Computed values

We ran LDA on monoclinic MnFeGaAs (001) [P2$_{1}$] (14.0 Å film) and found that its density of states N(E) averaged over approximately E$_{F}$ ± 0.2 eV is 0.884 states/eV per atom, its degree of spin polarisation around E$_{F}$ is -25.57 % and its highest spin moment of any atom is 2.541 Bohr magnetons.

When neutral antisite Mo on the W sublattice in a sheet of ordered W$_{0.5}$Mo$_{0.5}$Te$_{2}$ (under +0.8% of biaxial strain in its plane, 36-atom cell) is calculated with HSE06, the E$_{vac}$ − E$_{CBM}$ is 3.70 eV.

We ran PBE on tetragonal Ge [I4$_{1}$/amd] and found that its calculated E$_{g}$ is 0.00 eV.

When rhombohedral Si$_{2}$CGe (11$\bar{2}$0) [R3m] (5.0 Å film) is calculated with r2SCAN (remark: doubtful: the cells may differ in a second way, such as a distortion that only some of them made, so their differences needn't come from the stated change), the γ$_{surf}$ is 0.88 J/m^2.

When a neutral Sn interstitial in SnGe3 [Pmn21] (32-atom cell, Sn-rich) is calculated with r2SCAN, the ΔE$_{f}$ is 2.92 eV.

We ran MACE-MPA-0+D3(BJ) (machine-learned potential) on a 2D form of monoclinic BiSbSe$_{2}$Te [C2/m] (1 layer) and found that its cleavage energy is 0.38 J/m^2.

We ran PBE on tetragonal BiSi$_{2}$NbO$_{8}$ (100) [I$\bar{4}$m2] (6.8 Å film) (remark: doubtful: it includes the strain energy of another functional's geometry) and found that its γ$_{surf}$ is 0.39 J/m^2.

When rhombohedral PbSnSSe (11$\bar{2}$0) [R3m] (6.3 Å film) is calculated with LDA, the E$_{vac}$ − E$_{CBM}$ is 4.11 eV.

When the (11-20) surface of In2GaP3 [P3m1] (8.1 Å film) is calculated with HSE06@PBE, the calculated E$_{g}$ is 1.96 eV.

We ran r2SCAN on a Ga-for-Si substitution in orthorhombic PbSi$_{2}$C$_{3}$ [Imm2] (1 in 10) (remark: doubtful: the moment doesn't fit the electron count, so bands are partly filled on this k-mesh) and found that its total spin magnetic moment of the cell is 0.772 Bohr magnetons and its highest spin moment of any atom is 0.099 Bohr magnetons.

As measured, CaTe (Fm-3m) has an electron affinity of 3.53 eV (temperature dependence of conductivity and thermionic emission). We ran revPBE on the (110) surface of rock-salt CaTe [Fm-3m] (11.1 Å film) and found that its E$_{vac}$ − E$_{CBM}$ is 2.73 eV.

When orthorhombic NbWSi$_{4}$ [Cmmm] is calculated with PBE, the atomic volume is 14.2 Å3/atom.

When a Ge-for-Sb substitution in hexagonal SrCuSb [P6$_{3}$/mmc] (1 in 8) is calculated with LAK (remark: doubtful: it includes the strain energy of another functional's geometry), the energy of substitution is 1.00 eV.

When NiSi (Pnma) is measured, the formation enthalpy is -85.9 kJ/mol. We ran PW91 on orthorhombic NiSi [Pmmn] (remark: doubtful: it includes the strain energy of another functional's geometry) and found that its enthalpy of formation is -0.42 eV/atom.

When LiAgI2O6 [P3] is calculated with WC, the m$_{e}$* is 1.13 mₑ.

Measurements on Ag (Fm-3m) find a mean surface energy of 1.14 J/m² (crystal-vapor). We ran SCC-DFTB (tight binding) on the (11-20) surface of hcp Ag [P63/mmc] (4.4 Å film) and found that its γ$_{surf}$ is 1.24 J/m^2.

Experimentally, HgS (cinnabar, P3121) has a longitudinal speed of sound of 2.4 km/s and a transverse speed of sound of 1.27 km/s. Experimentally, HgS (phase not stated) has a Debye temperature of 152 K (calorimetric, extrapolated to 0 K). When metacinnabar (HgS) is calculated with PBEsol (remark: doubtful), the longitudinal sound velocity v$_{l}$ (polycrystalline) is 3.223 km/s, the S-wave velocity of the polycrystalline material is 1.349 km/s and the elastic Debye temperature θ$_{D}$ is 154.3 K.

When a neutral N vacancy defect (site 3 of 3) in monoclinic ordered Hf$_{0.4}$Zr$_{0.6}$N [C2/m] (30-atom cell, from the pure elements) is calculated with PBE (remark: doubtful: it includes the strain energy of another functional's geometry), the ΔE$_{f}$ is 3.35 eV.

We ran PBE on the (11-20) surface of MgBeO2 [P3m1] (4.5 Å film) and found that its calculated E$_{g}$ is 3.31 eV.

We ran PET-OMat-S+D3(BJ) (machine-learned potential) on trigonal In$_{4}$AlGa$_{3}$S$_{2}$Se$_{6}$ [P3m1] (remark: doubtful: the cell and its end members may not have kept one structure) and found that its E$_{mix}$ (ref. In$_{2}$Ga$_{2}$SSe$_{3}$ and In$_{2}$Al$_{2}$SSe$_{3}$, both P3m1) is -5.006 meV atom⁻¹.

When tetragonal VCoB$_{2}$ [I$\bar{4}$m2] is calculated with r2SCAN, the density of states N(E) averaged over approximately E$_{F}$ ± 0.2 eV is 0.433 states/eV per atom.

When Cu (Fm-3m) is measured, the mean surface energy is 1.7 J/m² (approximate, solid-vapour). We ran PBEsol on 4H-Cu (0001) (14.5 Å film) (remark: doubtful: the k-mesh, or the interpolation on it, may be too coarse) and found that its γ$_{surf}$ is 1.65 J/m^2.

We ran EAM (force field) on rhombohedral FePd [R$\bar{3}$m] (remark: without LO-TO splitting) and found that its top zone-centre optical mode is 245 cm⁻¹.

When cubic Au (111) [Im$\bar{3}$m] (8.4 Å film) is calculated with PBEsol, the mean NN distance is 2.717 Å, the film thickness measured between the outermost atomic centers is 6.855 Å and the separation of the closest pair of atoms is 2.693 Å.

In the lab, TiO2 (P42/mnm) shows a = 4.59 Å (tP6) and a density of 4.25 g/cm³ (rutile, from X-ray cell). When rutile TiO2 [P42/mnm] is calculated with PBE, the unit-cell edge length a is 4.648 Å, the lattice constant c is 2.970 Å, the ρ is 4.135 g/cc, the mean NN distance is 1.962 Å and the separation of the closest pair of atoms is 1.962 Å.

When tetragonal Sr$_{2}$TiSnO$_{6}$ [P4/mmm] is calculated with rSCAN (remark: doubtful), the m$_{e}$* is 1.96 mₑ.

When a neutral Al vacancy in BaLaAlO4 [I4mm] (35-atom cell) is calculated with PBE, the total spin magnetic moment of the cell is 3 Bohr magnetons and the highest spin moment of any atom is 0.487 Bohr magnetons.

When a Li-for-Cd substitution in rocksalt CdO (1 in 16) is calculated with r2SCAN, the density of states N(E) averaged over approximately E$_{F}$ ± 0.4 eV is 0.423 states/eV per atom.

We ran PBEsol on a 2D form of B$_{4}$C$_{2}$TeSe (remark: doubtful) and found that its vacuum work function is 3.08 eV.

We ran PBEsol on rhombohedral InBNP (11$\bar{2}$0) [R3m] (8.5 Å film) and found that its ionisation energy is 4.72 eV.

We ran PBE on a neutral W vacancy in body-centered cubic W (32-atom cell) and found that its density of states N(E) averaged over approximately E$_{F}$ ± 0.4 eV is 0.479 states/eV per atom.

When monoclinic HfPtSSe$_{3}$ [Pm] is calculated with MACE-MPA-0+D3(BJ) (machine-learned potential), the enthalpy of formation is -0.84 eV/atom.